Simulation summary

formula, symmetry, case, theory, remark, result, expt.
WMoS3Se, "P3m1, #156", -, SevenNet-l3i5+D3(BJ) (machine-learned potential), -, V/N 18.0 Å³/atom, -
intermetallic V6FeAu, "Pm-3, #200", shear strain of +2.4% between the [110] and [001] directions, RPBE, -, mean density of states in a window of roughly ±0.2 eV centred on EF 0.993 states/eV per atom, -
Cs2Au2Br5Cl, "Fmm2, #42", -1.5% biaxial strain parallel to (001), PBE, -, theoretical VBM–CBM gap 0.64 eV, -
intermetallic Au3NiCu4Sn4, "Amm2, #38", -, SevenNet-l3i5 (machine-learned potential), -, lowest q = 0 optical phonon frequency ν_opt (minus sign if imaginary) 23.04 cm⁻¹, -
gallium aluminum arsenide Ga2AlAs3, "P3m1, #156", +1% strain applied along the [11-20] axis, PBEsol, -, unit cell dimension a 4.024 Å; lattice parameter c 9.829 Å; density 4.683 g/cm3; average distance from each atom to its closest neighbor 2.461 Å; distance from gallium to the closest atom in its first coordination shell 2.461 Å; longest center-to-vertex distance in the Ga coordination polyhedron 2.474 Å, -
Sr3ZrHf2O9, P4/mmm, +1.5% biaxial strain in the (001) plane, PET-MAD-S 1.6 (machine-learned potential), -, V/N 14.4 Å³/atom, -
intermetallic Ti7Cu3Al4, "P4mm, #99", -, EAM (force field), -, lowest q = 0 optical phonon frequency ν_opt (minus sign if imaginary) 34.07 cm⁻¹, -
intermetallic IrAg, "Cmmm, #65", -, PBE, -, mean density of states in a window of roughly ±0.2 eV centred on EF 1.080 states/eV per atom; average band velocity magnitude at EF 3.637 10⁵ m/s, -
intermetallic Sc2Ti5Ni21, "P-3m1, #164", -, PBE, -, V/N 11.9 Å³/atom, -
LaPt5, P6/mmm, -3% biaxial strain in the (0001) plane, PBE, -, E(ε) − E(0) 38.54 meV per atom; mean in-plane stress σ∥ (positive = tensile) -11.34 GPa, -
ordered Ti0.5Zr0.5Si2, "F222, #22", -, PBEsol, -, density 4.614 g/cm3; average distance from each atom to its closest neighbor 2.589 Å; unit cell dimension a 4.921 Å; b lattice parameter 8.413 Å; lattice parameter c 8.744 Å; mean Zr-site bond distance (CN = 10) 2.745 Å, -
intermetallic CuIn, "P3m1, #156", -, PBEsol, -, mean density of states in a window of roughly ±0.2 eV centred on EF 0.366 states/eV per atom; average band velocity magnitude at EF 8.921 10⁵ m/s, -
CsPbI2Br, "Pmmm, #47", Pmmm initial structure, PET-OMat-S+D3(BJ) (machine-learned potential), -, enthalpy of formation -1.35 eV/atom, -
LiFePO4, "Pnma, #62", -2% biaxial strain parallel to (001), PBEsol, not the ground state, maximum site-projected spin moment 3.575 μB; E(ε) − E(0) 5.844 meV per atom; mean in-plane stress σ∥ (positive = tensile) -4.287 GPa, unstrained LiFePO4 (Pnma): ordered moment = 4.09 μB (for Fe)
intermetallic Sr3Fe2Al7, "R-3m, #166", -, PBE, -, unit cell dimension a 5.746 Å; lattice parameter c 26.21 Å, -
SnGe, P63/mmc, -, revTPSS, doubtful: it relaxed to a cell whose proportions differ from the given one's by over 8%, enthalpy of formation 0.08 eV/atom, -
SnGeSSe3, "P3m1, #156", -, r²SCAN+rVV10, doubtful: it includes the strain energy of another functional's geometry, enthalpy of formation -0.30 eV/atom, -
K2TaNbO6, Fm-3m, at 2.5 GPa, PBE, -, theoretical smallest direct gap 1.951 eV, -
tungsten oxide WO3, "P-421m, #113", "+1.5% strain along [110], no Poisson relaxation", PBEsol, -, "E(ε) − E(0) 2.481 meV per atom; uniaxial stress (+ tensile, − compressive) 3.646 GPa", -
WSeTe, "P-6m2, #187", "under biaxial strain of +1% in the (0001) plane, other dimensions fixed", HSE06@PBE, -, theoretical smallest direct gap 0.931 eV, -
pyrochlore Y2Mn2O7, -, moments aligned ferromagnetically, PBEsol, -, net spin moment 0.55 μ_B/atom, "Y2Mn2O7 (Fd-3m): saturation moment per atom = 0.4818 μB (powder, 5 K, magnetization versus field)"
Ga3Al2P2As3, "R3m, #160", -, LDA, -, V/N 21.3 Å³/atom, -
ordered Sn0.25Si0.75, "R3m, #160", -3% strain applied along the [0001] axis, RPBE, -, "E(ε) − E(0) 9.890 meV per atom; uniaxial stress (+ tensile, − compressive) -4.223 GPa", -
BaSrHfSnO6, "I-4, #82", -, PBE, -, V/N 14.2 Å³/atom, -
intermetallic Li2TlPb, "Fm-3m, #225", -, PET-OMat-S (machine-learned potential), -, VRH shear modulus G 14.61 GPa; VRH-averaged elastic modulus E 37.82 GPa; elastic modulus C11 48.26 GPa; elastic modulus C12 21.86 GPa; elastic modulus C44 15.63 GPa; VRH Poisson's ratio 0.294, -
hafnium tin oxide HfSn3O8, "P-42m, #111", -, r2SCAN, -, V/N 11.3 Å³/atom, -
lead bromide PbBr2, "Cmce, #64", -, r²SCAN+rVV10, -, distance from bromine to the closest atom in its first coordination shell 3.038 Å; longest center-to-vertex distance in the Br coordination polyhedron 3.047 Å, -
barium calcium zirconium oxide BaCaZr2O6, "Pmm2, #25", -, MACE-MPA-0 (machine-learned potential), -, V/N 15.1 Å³/atom, -
intermetallic InPt, "Pm-3m, #221", using the InRh cell parameters, PET-OMat-S (machine-learned potential), without LO-TO splitting, highest-frequency Γ mode without LO–TO splitting 148 cm⁻¹, -
yttrium aluminum oxide YAlO3, "R-3c, #167", -, PBE, -, hole effective mass mh* harmonically averaged over directions 0.965 m₀, -
Sb2Te3, R-3m, -1.5% biaxial strain in the (0001) plane, PBE+D3(BJ), without LO-TO splitting, highest-frequency Γ mode without LO–TO splitting 172 cm⁻¹, unstrained Sb2Te3 (R-3m): highest zone-centre phonon = 166.4 cm⁻¹ (Raman)
half-Heusler MgCuBi, -, "under biaxial strain of +2.25% in the (110) plane, other dimensions fixed", PBEsol, without LO-TO splitting, highest-frequency Γ mode without LO–TO splitting 183 cm⁻¹, -